DFT results

Sc3GeN2 in P63/mmc, at: M
functional: r²SCAN, harmonic
softest optical mode frequency at the Γ point (r2SCAN, negative for an unstable mode): 77 1/cm
highest q = 0 phonon frequency from the analytic part of the r2SCAN dynamical matrix: 560 1/cm
lowest r2SCAN vibrational frequency among modes that double the unit cell (negative for an imaginary mode): 42 1/cm
r2SCAN most negative phonon frequency (0 if no imaginary modes): 0 1/cm
highest r2SCAN phonon frequency: 572 1/cm
average phonon frequency (r2SCAN): 316 1/cm

monoclinic NiPdGe2 in P2_1/m
functional: r2SCAN
λ⟨ω²⟩ (r2SCAN, with any SOC correction): 113 meV²
logarithmic average phonon frequency ω_log in r2SCAN, including any spin-orbit correction: 15.0 meV

RbGd2CuSe4 in Cmcm
functional: r2SCAN
modulus of elasticity in shear: 27 GPa
Young's modulus E: 68 GPa

cubic MgPd2Sb in Fm-3m
functional: r2SCAN
average volume per atom: 17 Å³ per atom

trigonal potassium scandium tungstate in P-3m1
functional: G₀W₀@r²SCAN, before the exciton
calculated fundamental gap from G0W0 without electron–hole interaction: 7.01 eV

Sc3IrAl3Si2 in P-62m
functional: r2SCAN
formation enthalpy: -0.9 eV per atom

Cu3GaS4 in I-42m
functional: r2SCAN
average volume per atom: 18 Å³ per atom

rhombohedral ZrSiO3 in R-3, temperature: 300
functional: PBEsol
κ_L in the highest-conductivity direction (BTE, PBEsol, 300 K): 7.24 W m⁻¹ K⁻¹
PBEsol-BTE mean phonon thermal conductivity at room temperature neglecting phonon-isotope scattering: 7.27 W m⁻¹ K⁻¹
PBEsol-BTE ratio of four-phonon to total scattering for heat-transporting modes at room temperature: 4.4 %
phonon mean free path at 50% cumulative lattice thermal conductivity at room temperature (BTE, PBEsol): 40.1 nm
a-axis lattice thermal conductivity at room temperature (BTE, PBEsol): 7.24 W m⁻¹ K⁻¹
b-axis lattice thermal conductivity κ_lat at room temperature (PBEsol, phonon BTE): 7.24 W m⁻¹ K⁻¹

BaSiP2 in C2/c
functional: AMSET without the carriers' screening of phonons (r²SCAN's bands fitted to HSE06's, with spin-orbit coupling)
hole mobility at 600 K (AMSET): 1 cm2/V·s
maximum p-type power factor at 600 K from AMSET: 5.0 μW/(cm K²)
thermoelectric power from AMSET for 10¹⁹ holes/cm³ at 600 K: 556 μV/K
dimensionless figure of merit at 600 K, optimized over hole concentration, for an assumed phonon thermal conductivity: 0.26
μ_h (AMSET, 600 K, second-best axis): 2 cm2/V·s
polar optical phonon scattering rate of holes in the pure crystal at 600 K: 547.5 per ps

monoclinic potassium dititanate in C2/m
functional: HSE06
calculated E_g: 5.2 eV

triclinic Cu4Mo5O17 in P-1
functional: r²SCAN+U
D_calc: 5.26 g/cm3
energy relative to competing phases: 16 meV atom⁻¹

triclinic Cu11Ta6O26 in P-1, temperature: 300, mass of: Ta, mass: 50.9
functional: Boltzmann equation in r²SCAN+U, with Ta's mass set to 50.9
r2SCAN+U BTE mode-averaged phonon linewidth normalized by frequency at room temperature with mass substitution on one element: 2.85 %
relative coherence contribution to the lattice thermal conductivity at room temperature (BTE, r2SCAN+U, mass of one element modified): 21.31 %
ratio of four-phonon to total scattering for heat-transporting modes at room temperature in an r2SCAN+U BTE calculation with the mass of one atomic species altered: 5.7 %
mean free path above which phonons carry half of the heat at room temperature (Boltzmann transport equation, r²SCAN+U, altered mass for one element): 32.6 nm

cubic Sc12Ni6In in Im-3, (100) facet
functional: r2SCAN
surface energy σ: 1.4 J m⁻²

orthorhombic MgCd2Se3 in Imm2
functional: r²SCAN, of the electrons alone, at long wavelengths
optical birefringence: 0.014
index of refraction (n): 2.355

orthorhombic Mg5In3 in Cmmm, spin-orbit: if heavy
functional: r2SCAN
300 K resistivity of 8-nm-wide square nanowires from r2SCAN, corrected for spin-orbit interaction where applicable: 21.1 uOhm cm

Ca2ZrO4 in Pbca, temperature: 300
functional: r2SCAN
LTC in the direction of easiest heat flow at room temperature from the phonon Boltzmann equation at the r2SCAN level: 5.11 W m⁻¹ K⁻¹
r2SCAN-BTE orientationally averaged lattice thermal conductivity at room temperature in the isotopically pure limit: 4.72 W m⁻¹ K⁻¹
proportion of heat-carrying phonon scattering due to four-phonon interactions in an r2SCAN BTE calculation at room temperature: 8.8 %
phonon mean-free-path at a normalised accumulated thermal conductivity of 0.5 at room temperature (Peierls–Boltzmann equation, r²SCAN): 24.1 nm
κ_ph,a (300 K, r2SCAN BTE): 5.11 W m⁻¹ K⁻¹
κ_lat,b (300 K, BTE, r2SCAN): 4.40 W m⁻¹ K⁻¹

Cd2ZnSe3 in Imm2
functional: r2SCAN
formation enthalpy: -0.8 eV per atom

monoclinic MgAl10O16 in Cm
functional: r2SCAN
average volume per atom: 9 Å³ per atom

K2NiF4-type barium orthostannate
functional: HSE06+D3
formation enthalpy: -2.6 eV per atom

LiCo6Ge6 in P6/mmm, (0001) surface
functional: r2SCAN
surface energy σ: 1.5 J m⁻²

tetragonal ordered Mg0.2Zn0.8Te in I-4, temperature: 600, bands: hse06, carriers: electrons, doping: 19
functional: derived from AMSET without the carriers' screening of phonons (r²SCAN's bands fitted to HSE06's, with spin-orbit coupling), and from the phonons' Boltzmann equation (r²SCAN+rVV10)
peak n-type ZT at 600 K with the lattice thermal conductivity scaled from 300 K: 0.0476

orthorhombic Cs2MnTe2 in Ibam, temperature: 300, mass of: Cs, mass: 300.0
functional: Boltzmann equation in r²SCAN+rVV10, with Cs's mass set to 300
average phonon linewidth-to-frequency ratio at room temperature from the r2SCAN Boltzmann transport equation with the mass of one element modified: 4.59 %
share of κ_lat due to interband phonon tunnelling at room temperature (r2SCAN, Boltzmann equation, mass substitution on one element): 8.90 %
four-phonon scattering fraction for heat-carrying modes at room temperature from the Boltzmann transport equation with r2SCAN and an altered atomic mass for one element: 10.5 %
Λ_50 at room temperature (phonon BTE, r2SCAN, mass of one element changed): 21.5 nm

trigonal TmAgTe2 in P-3m1
functional: HSE06
formation enthalpy: -1.1 eV per atom

monoclinic Ca3Ag4Al7 in C2/m
functional: phonons alone in r²SCAN, at 300 K
electron λ_mfp (300 K, r2SCAN): 8.0 nm

D03-ordered triiron aluminide
functional: r2SCAN
formation enthalpy: -0.1 eV per atom
experimental value: formation enthalpy -78 kJ/mol (assessed experimental data)

α-vanadium pentoxide in Pmmn
functional: r²SCAN+rVV10
D_calc: 3.50 g/cm3
energy relative to competing phases: 13 meV atom⁻¹
cohesive energy per atom: 5.92 eV per atom
experimental value: density 3.36 g/cm³ (shcherbinaite, synthetic), cohesive energy 3802 kJ/mol, or 5.629 eV per atom (orthorhombic, atomization energy at 0 K)

monoclinic Fe7Al3 in C2/m
functional: r²SCAN+rVV10
D_calc: 6.42 g/cm3
energy relative to competing phases: 36 meV atom⁻¹
cohesive energy per atom: 4.74 eV per atom
DOS at the Fermi level: 0.41 per eV per atom

orthorhombic Zr5Rh2In4 in Pbam
functional: r2SCAN
average volume per atom: 21 Å³ per atom
experimental value: volume 20.23 Å³/atom (diffraction)

monoclinic Tl2HfTe3 in P2_1/m, temperature: 600, carriers: electrons, doping: 19
functional: r2SCAN
thermoelectric power factor (PF) anisotropy ratio, best/worst axis, with electron doping optimised for the best axis (AMSET, T = 600 K): 501.7
ZT at optimal n-type doping (T = 600 K, assumed κ_L): 0.25
electron DP constant: 1.1 eV
high-frequency dielectric constant used as input to AMSET: 13.0

Ba2GdRuO6 in Fm-3m
functional: r²SCAN with the gap of HSE06, with independent particles
Im(ñ) of the film at 193 nm: 0.68
193 nm refractive index (RI) of the film: 2.63
film thickness required to reach an optical density of 3 at 193 nm: 151 nm

Be5Te3Se2 in I-4m2
functional: r²SCAN+rVV10
formation enthalpy: -0.6 eV per atom

ZnNiAs2O7 in P21/c
functional: r²SCAN+U
average volume per atom: 12 Å³ per atom